First-principles data

crystal & symmetry & case & theory & remark & maximum atom-resolved spin moment [μB] & measured \\
\hline
F6 Ni1 Sn1 & R$\bar{3}$, #148 & at 5 GPa & WC+U & - & 1.820 & - \\
Mn1 Te1 & P4$_{2}$/mnm, #136 & - & HSE03 & not the ground state & 4.549 & Mn1 Te1 (hexagonal NiAs type, P63/mmc): ordered moment 4.8 μB (for Mn, neutron diffraction) \\